First-principles data

Task: estimate the PET-MAD-S 1.6+D3(BJ) (machine-learned potential) result for Ga2 In4 Se3 Te3 in P3m1, #156 (remark: without LO-TO splitting).
Answer: highest optical phonon frequency at Γ 256 cm-1

Q: What does HSE06 give for TiO2(B) in C2/m?
A: The calculated direct gap Eg,dir is 4.635 eV.
Experimentally, TiO2 (anatase, I41/amd) has a smallest direct gap of 3.5 eV.

Q: What does HSE06 give for Cd1 Cu2 S1 Si1 Te3 in Pc, #7?
A: The lattice parameter a is 6.897 Å, the b-axis length is 7.164 Å, the unit cell dimension c is 10.76 Å, the ρ_calc is 5.486 g/cm³, the avg. NN distance rNN is 2.399 Å and the β (conventional cell) is 129.0 °.

Task: estimate the PBEsol result for KTcCl6 in R-3m.
Answer: lowest optical phonon frequency at Γ (imaginary shown as negative) -26.39 cm-1

Q: What does AM05 give for Cr3 Sn1 in Pm-3n, #223?
A: The volume is 13.2 Å^3/atom.

Q: What does optPBE-vdW give for Co4 Eu1 P3 in P4/mmm, #123?
A: The net spin moment is 0.85 μB/atom.

Task: estimate the PET-MAD-S 1.6+D3(BJ) (machine-learned potential) result for C6H14S5 in C2, #5 (at 3 gigapascals).
Answer: volume 9.7 Å^3/atom

Q: What does SevenNet-0 (machine-learned potential) give for Be3 Cd1 Hg3 S7 in R3m, #160 (-0.5% [0001] uniaxial strain)?
A: The strain energy per atom is 0.154 meV/atom and the stress along the uniaxial loading direction (positive for tension) is -0.473 GPa.

Task: estimate the PBEsol result for Co1 Fe5 Rh2 in P42/mmc, #131.
Answer: formation energy per atom 0.01 eV per atom

Task: estimate the PBEsol result for N1 O2 Tl1 in P3121, #152 ((0001) in-plane biaxial strain of -1.2%).
Answer: mh* (harmonic average over directions) 1.267 m₀, strain energy per atom 0.958 meV/atom and ⟨σ∥⟩ (tension positive) -0.573 GPa

Q: What does OFR2 give for Al1 Fe3 Mn2 in P4/mmm, #123 (remark: doubtful: it includes the strain energy of another functional's geometry)?
A: The formation energy per atom is -0.08 eV per atom.

Task: estimate the vdW-DF-C09 result for Ge1 Li8 in I4/mmm, #139.
Answer: density of electronic states g(E) within roughly 0.2 eV on either side of the Fermi level 0.342 states/eV per atom, stiffness matrix element C11 44.44 GPa, stiffness matrix element C12 3.44 GPa, stiffness matrix element C13 9.05 GPa, stiffness matrix element C33 52.14 GPa and stiffness matrix element C44 15.64 GPa

Task: estimate the r2SCAN result for Sr3CaO12 in C2 (+1.8% shear strain between [010] and [001]).
Answer: avg. NN distance rNN 1.713 Å, minimum distance from Ca to its nearest neighbors 2.360 Å and longest Ca–X distance (X = first-shell neighbor) 2.420 Å

Q: What does PBEsol give for K1 N2 V1 in Fd-3m, #227?
A: The Poisson's ratio (Hill) is 0.370, the polycrystalline P-wave velocity is 7.295 km/s, the polycrystalline transverse sound velocity is 3.311 km/s and the Debye temperature ΘD from the average sound velocity is 430.1 K.

Task: estimate the rVV10 result for Hf2 S1 Se3 in Fmm2, #42.
Answer: bulk modulus B 83 GPa

Q: What does rev-vdW-DF2 give for 4Hb-TaSe2 in P63/mmc (+1.2% biaxial strain in the (10-10) plane)?
A: The volume is 22.1 Å^3/atom.
When unstrained TaSe2 (P63/mmc) is measured, the volume is 21.67 Å³/atom (diffraction).

Q: What does HSE06 give for Al5 Rh2 Ti1 in Cm, #8 (+1.6% [001] uniaxial strain, lateral dimensions fixed)?
A: The density of electronic states g(E) within roughly 0.2 eV on either side of the Fermi level is 0.375 states/eV per atom.

Task: estimate the HSE06 result for Ga4AlAsP4 in Imm2 (+4.5% shear strain between [100] and [010]).
Answer: avg. NN distance rNN 2.376 Å, minimum distance from Ga to its nearest neighbors 2.371 Å and longest Ga–X distance (X = first-shell neighbor) 2.428 Å

Q: What does EAM (force field) give for L10 FeNi in P4/mmm (at 4 GPa)?
A: The volume is 10.2 Å^3/atom.
Experiment gives FeNi (P4/mmm) at ambient pressure a volume of 11.49 Å³/atom (diffraction).

Task: estimate the PET-OMat-S (machine-learned potential) result for Ni7 W1 in P-6m2, #187.
Answer: volume 11.3 Å^3/atom

Q: What does PBEsol give for Ag1 Ni8 in I4/mmm, #139?
A: The lattice parameter a is 7.525 Å, the unit cell dimension c is 3.519 Å, the ρ_calc is 9.623 g/cm³ and the avg. NN distance rNN is 2.412 Å.

Task: estimate the r2SCAN result for Mn1 Na3 O6 V2 in P-1, #2.
Answer: net spin moment 0.00 μB/atom

Q: What does r2SCAN give for Ir2 Ti1 in Fd-3m, #227?
A: The ρ_calc is 15.20 g/cm³, the avg. NN distance rNN is 2.703 Å, the lattice parameter a is 7.229 Å and the shortest Ir–X distance (X any atom) is 2.556 Å.

Q: What does HSE06 give for ludlockite PbFe4As10O22 ((001) in-plane biaxial strain of -0.5%) (remark: not the ground state)?
A: The maximum local spin moment is 4.204 μ_B.